Computed values

According to r2SCAN, Ni2CaSi (space group #62) has an E_f of -0.47 eV atom⁻¹. At the HSE06 level, TaGaBa2O6 (space group #225) shows an E_f of -2.83 eV atom⁻¹. At the r2SCAN level, ScB2C2 (space group Pbcn) shows an E_f of -0.45 eV atom⁻¹. At the r2SCAN+rVV10 level, VCs3Te2S2 (space group #42) shows an E_f of -1.17 eV atom⁻¹. At the r2SCAN level, gamma-TiH (space group #131) shows an E_f of -0.42 eV atom⁻¹. In experiments on Mo2Na2O7 (Cmce), the formation enthalpy is -2245.1 kJ/mol (298 K). At the r2SCAN+rVV10 level, Mo2Na2O7 (space group #4) shows an E_f of -2.18 eV atom⁻¹. At the r2SCAN level, Mg2BaSb2 (space group #139) shows an E_f of -0.93 eV atom⁻¹. In the lab, AlLi3F6 (C2/c) shows a formation enthalpy of -3384 kJ/mol (298 K, NIST-JANAF thermochemical tables). According to r2SCAN, AlLi3F6 (space group #148) has an E_f of -3.45 eV atom⁻¹. At the r2SCAN+rVV10 level, Cu2NaS2 (space group #166) shows an E_f of -0.57 eV atom⁻¹. At the r2SCAN level, NaLiB2F8 (space group #119) shows an E_f of -3.15 eV atom⁻¹. At the PBEsol level, Sc6MgS8 (space group #225) shows an E_f of -1.96 eV atom⁻¹. At the r2SCAN level, Sc2NS (space group #166) shows an E_f of -2.11 eV atom⁻¹.